Calculations on ordered WS1.25Se0.75 (space group Pm, No. 6) (ordered Pm structure with 25% unlike-atom pairs) with MACE-MPA-0+D3(BJ) (machine-learned potential) yield an energy of formation of -0.81 eV per atom.
Calculations on MgHgSe2 (space group R3m) (-0.8% biaxial strain in the (0001) plane) with vdW-DF-C09 yield an energy relative to the unstrained cell of 0.852 meV/atom and a mean in-plane stress, positive in tension of -0.605 GPa.
Experimentally, unstrained SiO2 (α-quartz, P3121) has a static permittivity of 4.6 (single crystal). Calculations on α-quartz SiO2 (space group P3221) (+3% biaxial strain in the (0001) plane, other dimensions held) with DFT (PBE) yield a static permittivity of 4.5.
Calculations on Ba2ZrTiO6 (space group Fm-3m) (+1.5% biaxial strain in the (001) plane, other dimensions held) with rigid-ion Morse (force field) yield an energy relative to the unstrained cell of 6.996 meV/atom and a mean in-plane stress, positive in tension of 5.211 GPa.
With rev-vdW-DF2, we obtain for CrSSe (space group P2/m, No. 10) (remark: doubtful) a volume of 17.4 Å³ per atom.
Calculations on K2NaFeF6 (space group Fm-3m) (on the lattice of Rb2NaFeF6) with DFT (PBE) yield a calculated band gap of 1.60 eV.
Experimentally, NiPt (disordered, Fm-3m) has a saturation moment per atom of 0.25 μB (disordered, vibrating sample magnetometer). With DFT-LDA, we obtain for intermetallic NiPt (space group R-3m, No. 166) a net moment of 0.44 μB per atom.
With DFT (PBEsol), we obtain for thallium lead iodide (TlPbI3) (space group Pm-3m, No. 221) (remark: doubtful) a mean electronic relative permittivity of 7.778 and a long-wavelength refractive index (mean over directions) of 2.789.
With PBE+U, we obtain for Fe2Ag2B2O7 (space group Cc, No. 9) a net moment of 0.00 μB per atom.
With r²SCAN+rVV10, we obtain for platinum nickel silicide (PtNiSi2) (space group Pmc21, No. 26) (under uniaxial strain of -1% in the [010] direction) (remark: doubtful: it includes the strain energy of another functional's geometry) an energy relative to the unstrained cell of -0.673 meV/atom.
Experiment gives unstrained Cu5Sr (P6/mmm) a volume of 16.21 Å³/atom (diffraction). Calculations on CaCu5-type Cu5Sr (under biaxial strain of -2% in the (0001) plane) with DFT-LDA yield a volume of 14.5 Å³ per atom.
Calculations on indium aluminum nitride (In2AlN3) (space group P3m1, No. 156) (under biaxial strain of -2% in the (0001) plane) with MACE-MPA-0+D3(BJ) (machine-learned potential) yield a volume of 13.5 Å³ per atom.
Calculations on ordered YSc0.5In0.5N2 (space group I-4m2, No. 119) (under biaxial strain of +1.5% in the (001) plane) with hybrid DFT (HSE06) yield a calculated smallest direct gap of 1.873 eV.
With DFT (PBE), we obtain for Al5Y2BN8 (space group P3m1, No. 156) an energy of formation of -1.07 eV per atom.
Calculations on ordered Zr0.5Ti0.5NI (space group Pmm2, No. 25) with PET-OMAD-S+D3(BJ) (machine-learned potential) yield a bulk modulus of 57 GPa.
With DFT (PBEsol), we obtain for Nb2TaCN2 (space group P-6m2, No. 187) a lattice constant a of 2.961 Å, a lattice constant c of 8.559 Å, a density of 10.40 g/cm³, a mean distance to the nearest neighbour of 2.210 Å, a shortest distance from N to its first shell of neighbours of 2.202 Å and a longest distance from N to its first shell of neighbours of 2.259 Å.